monoclinic CoCu4Al5 (C2/m)
functional: LDA
volume: 13.0 Å³/atom

rhombohedral ordered K0.5Na0.5SrCl3 (R3), +1.5% uniaxial strain parallel to [11-20]
functional: PBEsol
volume: 30.6 Å³/atom

cubic Co2AlSi (Fm-3m), spin-unpolarized
functional: HSEsol
volume: 10.3 Å³/atom

RbNa2Ag3P2 (R-3m)
functional: PET-OMAD-S (machine-learned potential)
volume: 23.1 Å³/atom

tetragonal Au2MnSiSe4 (I-42m)
functional: PBEsol
volume: 23.7 Å³/atom

monoclinic Rb4IrS4 (C2/m)
functional: r2SCAN
remark: not the ground state
volume: 32.2 Å³/atom

CS14 (R-3m), at 6 GPa
functional: PBEsol+D3(BJ)
volume: 18.3 Å³/atom
lab value: CS14 (R-3m) at ambient pressure: volume 25.30 Å³/atom (diffraction)

orthorhombic BaScAlO4 (Imma)
functional: HSE06
volume: 13.6 Å³/atom

tetragonal Ga2Mg5Bi (I4/mmm)
functional: PET-OMAD-S (machine-learned potential)
volume: 21.5 Å³/atom

monoclinic Mn2GeI6 (C2/m)
functional: rVV10
volume: 34.7 Å³/atom

tetragonal Cs2Lu2Bi2S (I4/mmm), +0.8% uniaxial strain parallel to [100]
functional: r2SCAN
volume: 38.2 Å³/atom

In3Al2P5 (C2/m), -2.4% biaxial strain in the (001) plane
functional: PBEsol
volume: 18.1 Å³/atom

Ge2PbS3 (P-3m1)
functional: r2SCAN
volume: 21.8 Å³/atom

hexagonal Hf2CSb (P6_3/mmc)
functional: optPBE-vdW
volume: 17.7 Å³/atom

monoclinic Y6CAs2S3 (C2/m)
functional: PBEsol
volume: 21.0 Å³/atom

cubic MgLa3Ru (Pm-3m), -0.5% isotropic strain within the (001) plane
functional: MS1
volume: 33.3 Å³/atom